Computed values

pure-GeO2 MFS zeolite at T = 320 K and P = 6 bar by PBE-D3(BJ) -> lattice energy relative to the quartz form 16.5 kJ/mol per T
orthorhombic TiNbSi3Sb(100) surface (Cmcm) by PET-MAD, on structures that it relaxed and DFT didn't (remark: on (100), nearest to Nb) -> ΔE‡(H2* dissociation, MLIP//MLIP) 0.18 eV, transition-state energy ETS for dissociative adsorption of H2 (ML force field for both relaxation and energies) -0.35 eV, co-adsorption energy of neighbouring H2 fragments from a machine-learning interatomic potential at its own optimised geometries -1.16 eV
ScF3 (Pnma) by r²SCAN+rVV10 -> net spin moment 0.00 Bohr magnetons per atom
tetragonal HoZrSb(001) surface (I4/mmm) by RPBE -> DFT-RPBE NH3 dissociation barrier relative to the adsorbed molecule 1.20 eV, DFT-RPBE NH3 dissociation barrier starting from the gas-phase molecule 0.57 eV, final-state energy EFS for NH3 dissociation (adjacent fragments, RPBE) -0.71 eV, transition-state energy ETS for dissociative adsorption of NH3 with the RPBE functional 0.57 eV, adsorption energy of intact NH3 (RPBE) -0.62 eV
tetragonal KNa2CuO2 (I4mm), element: Na, temperature: 600, vacancies: 2 by PET-MAD, by classical dynamics (remark: an upper limit) -> log10 Na self-diffusivity (or upper limit) in MD simulations with a universal machine-learned force field at T = 600 K and 2% Na-site vacancy concentration -6.89 cm²/s, log₁₀ σ_Na (ionic, 600 K, 2% of Na sites vacant, universal-potential MD, value or upper limit) -2.12 S/cm
GdNpO4 (P4/mmm) by r²SCAN -> formation energy per atom -3.56 eV atom⁻¹
trigonal BaSnI (P-3m1) by r²SCAN+rVV10 -> exfoliation energy (E_exf) 10.1 meV/Å²
cubic ZrZn (Pm-3m) by r²SCAN+rVV10 -> cell volume per atom 18.2 Å³ per atom [measured: volume = 18.56 Å³/atom (diffraction)]
hexagonal ErOs3B2 (P6/mmm), compare: mixture by RPBE against the same mixture -> ΔE_RPBE vs. competing-phase mixture 58 meV/atom
orthorhombic Rb5GdO4 (Pmmn) by r²SCAN -> mass density 4.24 g cm⁻³, formation energy ΔEcp relative to the most competing phases 2 meV/atom, cohesive energy (E_coh) 3.69 eV atom⁻¹
AlB2N3 (P-62m) by DD-r²SCANH -> computed electronic band gap 5.07 eV
monoclinic ordered Hf0.5Zr0.5Ge (P21/m) by r²SCAN -> net spin moment 0.00 Bohr magnetons per atom
Ge: germanium with 1 As added and 2 Ge removed, in charge state +1, structure 82f32a by PBEsol -> total energy change from the initial state 0.20 eV
triclinic Cs6S11 (P1) by r²SCAN+rVV10 -> formation energy per atom -0.88 eV atom⁻¹
tetragonal Zr3S4 (I4/mmm) by r²SCAN+rVV10 -> net spin moment 0.00 Bohr magnetons per atom
hexagonal LuAgPb(11-21) surface (P-62m) by RPBE -> DFT-RPBE NH3 dissociation barrier relative to the adsorbed molecule 0.97 eV, DFT-RPBE NH3 dissociation barrier starting from the gas-phase molecule 0.00 eV, final-state energy EFS for NH3 dissociation (adjacent fragments, RPBE) -2.02 eV, transition-state energy ETS for dissociative adsorption of NH3 with the RPBE functional -0.01 eV, adsorption energy of intact NH3 (RPBE) -0.99 eV
tetragonal Pt2Be(105) surface (I4/mmm) by GGA-PBE -> work function Φ 5.21 eV
tetragonal LaScSi(001) surface (I4/mmm) by r²SCAN -> specific surface energy 0.63 J m-2
BaRh2Ge2 (I4/mmm) by GGA-PBE -> mass density 7.51 g cm⁻³, formation energy ΔEcp relative to the most competing phases -160 meV/atom, cohesive energy (E_coh) 4.91 eV atom⁻¹, density of states at the Fermi energy 0.25 per eV per atom
orthorhombic PbTa2O6 (lead metatantalate) (Amm2) by r²SCAN+rVV10 -> computed electronic band gap 2.77 eV
AlN grown in a hydrogen ambient (10^0 bar, 1100 °C, anion share 1) with Mg at a doping level of 10^16.1 cm⁻³ and given a post-growth anneal at 600 °C by r²SCAN (remark: hydrogen from H2 or its compound with the anion, whichever gives it the lower chemical potential; an upper limit) -> log₁₀(compensating charge density/cm⁻³) 12
orthorhombic TlMgCl3 (thallium magnesium chloride) (Pnma) by r²SCAN -> mass density 4.29 g cm⁻³, formation energy ΔEcp relative to the most competing phases 17 meV/atom, cohesive energy (E_coh) 3.32 eV atom⁻¹
aluminum-doped 4H-SiC with a doping concentration of 10^20.25 cm⁻³, annealed at 1200 °C after growth at 2000 °C, an anion share of 1 and a hydrogen pressure of 10^−1 bar by HSE06 with charged-cell correction (remark: hydrogen from H2 or its compound with the anion, whichever gives it the lower chemical potential) -> acceptor level EA 0.213 eV
Ag2PtO2 (P-3m1) by r²SCAN -> mass density 9.85 g cm⁻³, formation energy ΔEcp relative to the most competing phases 160 meV/atom, cohesive energy (E_coh) 3.65 eV atom⁻¹, density of states at the Fermi energy 0.48 per eV per atom